DFT results

Within r2SCAN meta-GGA, CuBiOTe [P4/nmm, tetragonal] is found to have a volume per atom of 19.6 Å3/atom.
Within DFT (PBEsol), B2 CuSc [Pm-3m] is found to have a volume per atom of 16.4 Å3/atom. When it is measured, the volume is 17.26 Å³/atom (diffraction).
Within SevenNet-0 (machine-learned potential), ScAlO₃ [R3, rhombohedral] is found to have a volume per atom of 10.6 Å3/atom. As measured, ScAlO3 (Pnma) has a volume of 9.30 Å³/atom (diffraction).
Within DFT (PBEsol), Co3PdSi4 [R3] (+2% biaxial strain in the (10-10) plane) is found to have a volume per atom of 11.6 Å3/atom.
SnSi₁₁ [P3m1, trigonal] (-2.25% isotropic strain within the (0001) plane) was studied in r2SCAN meta-GGA, where its volume per atom equals 20.4 Å3/atom.
Al₂RuFeO₆ [R3, rhombohedral] was studied in DFT (PBEsol) (remark: doubtful), where its volume per atom equals 9.4 Å3/atom.
MnCo₂Ni [P4/mmm, tetragonal] was studied in DFT (PBEsol), where its volume per atom equals 10.3 Å3/atom.
Within PBE+D3(BJ), ordered In₀.₇₅Ga₀.₂₅Te [P3m1, trigonal] (-1% isotropic strain within the (0001) plane) is found to have a volume per atom of 33.0 Å3/atom.
Within PET-MAD-S 1.6 (machine-learned potential), TeMoO₆ [Cmcm, orthorhombic] is found to have a volume per atom of 13.6 Å3/atom.
Within DFT (PBEsol), AgAl [Fd-3m, cubic] is found to have a volume per atom of 16.7 Å3/atom. In experiments on AgAl (R-3m), the volume is 17.18 Å³/atom (diffraction).
Ag₂Mn₂OF₆ [Fd-3m, cubic] was studied in PBE+U, where its volume per atom equals 13.9 Å3/atom.
ZnO [P42/mnm] was studied in AM05, where its volume per atom equals 12.4 Å3/atom. Experiment gives ZnO (P63mc) a volume of 11.90 Å³/atom (293 K, diffraction).
La5N4As [C2/m] was studied in PET-MAD-S 1.6 (machine-learned potential), where its volume per atom equals 20.1 Å3/atom.
ilmenite-type NiTiO₃ (uniaxially strained by +2.4% along [1-100]) was studied in PET-OMat-S (machine-learned potential), where its volume per atom equals 10.5 Å3/atom. As measured, unstrained NiTiO3 (R-3) has a volume of 10.11 Å³/atom (diffraction).
Within SevenNet-0 (machine-learned potential), Sr₂RuTaO₆ [P4/mmm, tetragonal] (+1.6% isotropic strain within the (001) plane) is found to have a volume per atom of 13.4 Å3/atom.
Hf₃N₄ [I-43d, cubic] was studied in r²SCAN+D3(BJ)-ATM, where its volume per atom equals 15.3 Å3/atom.